First-principles data

Crystal  Space group  System  Functional  Remark  Result  measured
rutile nickel fluoride  -  -  B3LYP  -  site-resolved spin magnetic moment of Ni 1.74 μB  ordered moment 2 μB (rutile, for Ni)
L21 Ni2NbAl  -  -  rVV10  -  magnetic moment 0.00 μB/atom  -
LiF  Fm-3m  -  rVV10  -  speed of sound for longitudinal waves 7.36 km s⁻¹; shear sound velocity 4.42 km s⁻¹; Debye temperature θD 719 K  longitudinal speed of sound 7.203 km/s (rock salt, 297 K, adiabatic, Hill average from single-crystal constants, resonance), transverse speed of sound 4.31 km/s, Debye temperature 730 K (calorimetric, near 0 K, from T^3 law)
NiNb2O6  Pbcn  -  optB86b-vdW  -  average volume per atom 11.1 Å3/atom  volume 11.16 Å³/atom (diffraction)
beta-Ti3Au  Pm-3n, No. 223  -  r²SCAN  -  cohesive energy (Ec) 4.73 eV per atom  -
Na2MnGe2Se6  I4/mcm, No. 140  -  RPBE  -  calculated direct gap Eg^dir 1.24 eV  -
rhombohedral bismuth telluride  R-3m, No. 166  -  HSE06+D3  -  E_form -0.26 eV per atom  formation enthalpy -0.1622 eV/atom (298 K)
calcium zinc oxysulfide (CaZnOS)  P6_3mc, No. 186  using the r²SCAN-relaxed structure  evGW0  -  calculated band gap Eg 4.80 eV  band gap 3.7 eV (hexagonal)
cesium antimony bromide (Cs3Sb2Br9)  P-3m1, No. 164  r2SCAN+rVV10 optimized structure  mTASK  -  calculated direct gap Eg^dir 2.69 eV  optical gap 2.3 eV (powder)
V5Si3  I4/mcm  -  optB86b-vdW  -  lattice constant a 9.361 Å; lattice constant c 4.705 Å  a = 9.41, c = 4.747 Å (W5Si3 type)
spinel zinc manganite  -  -  RPBE  -  lattice constant a 5.775 Å; lattice constant c 9.697 Å  a = 5.75, c = 9.17 Å (hetaerolite)
Cr3Ir  Pm-3n  -  BEEF-vdW  -  lattice constant a 4.697 Å  a = 4.668 Å (A15)
Hf5Sn3  P63/mcm  -  HSE  -  lattice constant a 8.411 Å; lattice constant c 5.709 Å  a = 8.39 Å (Mn5Si3 type)
tetragonal barium carbide  -  -  rVV10  -  E_form -0.04 eV per atom  formation enthalpy -74.057 kJ/mol (298 K)
rutile magnesium fluoride  -  -  HSE06+D3  the highest polar mode's  zone-center transverse-optic mode frequency ωTO 464 cm-1  -
BaYb2CuO5  Pnma  -  r2SCAN+rVV10  in its own antiferromagnetic order  magnetic moment 0.00 μB/atom  -